Computed values

rhombohedral bismuth(III) iodide by HSE06 => calculated energy band gap 3.2 eV; vs measured: optical gap 1.68 eV (UV-Vis)
Na$_{2}$ZnGe$_{2}$S$_{6}$ in #9 by MS2 => calculated energy band gap 2.9 eV; vs measured: band gap 3.25 eV
2D layered perovskite caesium antimony iodide by r2SCAN0 => calculated energy band gap 2.7 eV; vs measured: band gap 2.05 eV (layered perovskite)
rutile manganous fluoride in #136 by r2SCAN0 => calculated energy band gap 6.1 eV; vs measured: band gap 9.0 eV (rutile)
Cs$_{2}$AgF$_{4}$ in #64 by HSE06 => calculated energy band gap 2.7 eV; vs measured: Cs2AgF4 (phase not stated): optical gap 2.2 eV (optical absorption)
double perovskite Ca$_{2}$InNbO$_{6}$ by PBE => calculated energy band gap 3.4 eV
rubidium metaborate in #167 by r2SCAN+D4 => calculated energy band gap 4.6 eV
B3 beryllium selenide, on the r2SCAN structure by an optimally tuned hybrid with spin-orbit coupling => calculated energy band gap 4.0 eV; vs measured: band gap 4.2 eV
disilver chromate in #62 by r2SCANh => calculated energy band gap 2.4 eV; vs measured: band gap 1.82 eV (orthorhombic, powder, UV-vis diffuse reflectance)
beta-KBiSe$_{2}$, on the r2SCAN+rVV10 structure by B3LYP => calculated energy band gap 2.1 eV; vs measured: optical gap 1.09 eV (at room temperature, by diffuse reflectance, on a powder)
monoclinic europium orthophosphate by r2SCAN0 => calculated energy band gap 4.5 eV
FeGe(OH)$_{6}$ in #1 by HSE06+D3 (remark: D3 may have made this false) => calculated energy band gap 3.5 eV
Ba$_{2}$ZrS$_{4}$ in #139, on the r2SCAN+rVV10 structure by G0W0 from r2SCAN => calculated energy band gap 1.8 eV
Rb$_{3}$Ti$_{3}$O(PO$_{4}$)$_{3}$(P$_{2}$O$_{7}$) in #29 by r2SCANh => calculated energy band gap 4.0 eV; vs measured: band gap 3.54 eV (orthorhombic, UV-Vis diffuse reflectance)
B1 caesium fluoride by r²SCAN => calculated energy band gap 6.1 eV; vs measured: band gap 9.9 eV (rocksalt)
sodium tetrahydridoborate in #137 by revPBE+D3 => calculated energy band gap 6.5 eV